Calculated properties

orthorhombic Mn7Ni (space group Pmmm, #47), (001) in-plane biaxial strain of +3% / PBEsol+DMFT / maximum dynamically screened moment of a d shell in the paramagnetic state: 1.074 μB / maximum equal-time d-shell moment: 2.321 μB / quasiparticle mass enhancement 1/Z: 2.220
rhombohedral Hf3SeTe2 (space group R32, #155) / DFT (r2SCAN) / single-crystal elastic constant C44: 109.0 GPa / νH: 0.261 / polycrystalline longitudinal sound velocity: 4.323 km s⁻¹ / S-wave velocity of the polycrystalline material: 2.458 km s⁻¹ / θD from the mean sound velocity: 289.9 K
tetragonal Co2P2Sm (space group I4/mmm, #139), uniaxially strained by -1.6% along [001] / DFT (PBEsol) / cell parameter a: 3.818 Å / c-axis lattice parameter: 9.469 Å / mass per unit volume: 7.942 g/cm^3 / average nearest-neighbour interatomic distance: 2.370 Å / d_min(Sm–first shell): 2.969 Å / largest Sm–ligand distance in the first coordination shell: 3.041 Å
trigonal AlMoN2 (space group P-3m1, #164), at the lattice parameters of CrMoN2 / DFT (PBEsol) / mean density of states in a window of roughly ±0.2 eV centred on EF: 0.263 states/eV per atom / avg. Fermi velocity vF: 6.275 10⁵ m/s
triclinic Cl7IMo2O2 (space group P1, #1), at 2 GPa / GLLB-SC (remark: doubtful) / hole conductivity effective mass (directional harmonic mean): 2.390 m0
A15 Nb3Sb / DFT (r2SCAN) / average volume per atom: 18.4 Å³/atom; vs experimental value: volume 18.19 Å³/atom (diffraction)
monoclinic ordered GeS0.75Te0.25 (space group C2/m, #12) / DFT (PBEsol) / enthalpy of formation: -0.19 eV/atom
La2Pt4GaAl3 (space group P-4m2) / hybrid DFT (HSE06) / calculated VBM–CBM gap: 0.00 eV
monoclinic S2SeSr2Te (space group Pm, #6) / rev-vdW-DF2 / mean density of states in a window of roughly ±0.2 eV centred on EF: 0.196 states/eV per atom
Hf5TiC4N2 (space group C2/m) / PET-OMat-S (machine-learned potential) / shear modulus (VRH average): 172.6 GPa / polycrystalline Young's modulus (Hill): 418.8 GPa / νH: 0.213 / polycrystalline longitudinal sound velocity: 6.338 km s⁻¹ / S-wave velocity of the polycrystalline material: 3.827 km s⁻¹ / θD from the mean sound velocity: 551.2 K
triclinic HgPb3Te4 (space group P-1, #2), C2/m ordering / DFT (r2SCAN) (remark: doubtful: this method may have relaxed the cell to another structure than the given one) / average volume per atom: 34.9 Å³/atom
BaSrGeS4 (space group P21/m), -0.8% uniaxial strain along [100] / DFT (PBEsol) / hole conductivity effective mass (directional harmonic mean): 0.569 m0 / strain energy: 0.270 meV per atom / stress along the uniaxial loading direction (positive for tension): -0.302 GPa
Sc3HfCo4 (space group Pmmm), -0.75% biaxial strain in the (001) plane / DFT (PBEsol) / largest Hf–ligand distance in the first coordination shell: 2.653 Å / relative change in the (001) interplanar spacing: 0.666 %
trigonal MgPt2Si2Sr (space group P-3m1, #164) / DFT (r2SCAN) / mean density of states in a window of roughly ±0.2 eV centred on EF: 0.350 states/eV per atom
monoclinic HfRe2S3Se2Te (space group Cm, #8), (001) plane strained biaxially by -2.4%, remaining dimensions unchanged / rev-vdW-DF2 / calculated VBM–CBM gap: 0.45 eV
monoclinic AlNbO4 / DFT (PBEsol) (remark: doubtful) / effective mass of electrons: 1.29 m0
tetragonal TaW4 (space group I4/m, #87) / HISS / calculated VBM–CBM gap: 0.00 eV
monoclinic ordered NbAs0.5P0.5 (space group Cm, #8), +3% [001] uniaxial strain, lateral dimensions fixed / SevenNet-0 (machine-learned potential) / strain energy: 11.17 meV per atom / stress along the uniaxial loading direction (positive for tension): 6.802 GPa
trigonal Al4As5BiIn2 (space group P3m1, #156), (0001) plane strained biaxially by -2.25%, remaining dimensions unchanged / r2SCANh / calculated VBM–CBM gap: 0.83 eV
hexagonal CuGeTm (space group P63mc, #186) / SevenNet-l3i5 (machine-learned potential) / bulk modulus B: 95 GPa
Rb2TeO2F4 (space group I4/m) / DD-r2SCANH / calculated minimum direct band gap: 8.487 eV
K2CaBr4 (space group I4/mmm) / rMS-RPBEl / average volume per atom: 41.8 Å³/atom
tetragonal Al2CdTe4 (space group P-42m, #111) / SCAN0 / calculated minimum direct band gap: 3.141 eV
tetragonal Ba3In2O6 (space group I4/mmm, #139) / SCAN0 / calculated VBM–CBM gap: 3.13 eV; vs experimental value: band gap 2.8 eV (tetragonal, powder)